DFT results

Cu₃Co₃V₂ (C2/m), -3% strain applied along the [001] axis by PBEsol -> volume 10.9 Å3/atom
NiCo2Sn2 (P3m1) by LDA -> volume 14.6 Å3/atom
NiFe (Pm3̄m), same cell size and shape as FePd by PBEsol -> DOS near EF (about ±0.2 eV) 1.824 states/eV per atom, average electron speed at the Fermi level 2.439 10⁵ m/s, degree of spin polarisation around EF -80.35 %, maximum local spin moment 2.974 μ_B [experimental value: unstrained Fe0.5Ni0.5 (alloy, Fm-3m): ordered moment 2.6 μB (for Fe, neutron diffraction and magnetometry)]
4H-Ge by GFN1-xTB (tight binding) -> volume 24.4 Å3/atom [experimental value: Ge (Fd-3m): volume 22.64 Å³/atom (298 K, diffraction)]
rocksalt SrO (Fm3̄m) by PBE -> static k value 20.3 [experimental value: static permittivity 13]
Al12Sb3PAs8 (Cm), +1.5% biaxial strain in the (001) plane by PBE -> volume 25.3 Å3/atom
Ni₂Pt₂CoSi₄ (P3m1) by rSCAN -> DOS near EF (about ±0.2 eV) 0.457 states/eV per atom
Co₄WTa (F4̄3m) by PBEsol -> volume 11.9 Å3/atom
TiHfN₂ (P6̄m2) by r²SCAN+rVV10 -> DOS near EF (about ±0.2 eV) 0.262 states/eV per atom
AgCo (R3̄m), +0.75% strain applied along the [0001] axis by PBEsol -> DOS near EF (about ±0.2 eV) 1.124 states/eV per atom, average electron speed at the Fermi level 3.243 10⁵ m/s, degree of spin polarisation around EF -73.77 %, maximum local spin moment 1.751 μ_B, elastic strain energy 0.466 meV atom⁻¹, uniaxial stress (tension positive) 1.525 GPa
Sn₃N₄ (P31c) by HSE06@PBE -> computed lowest direct bandgap 1.460 eV [experimental value: Sn3N4 (γ, spinel, Fd-3m): band gap 1.55 eV]
Hg₂Cd₂SeTe₃ (Pm) by Stillinger-Weber (force field) (remark: without LO-TO splitting) -> highest Γ-point phonon frequency 217 cm⁻¹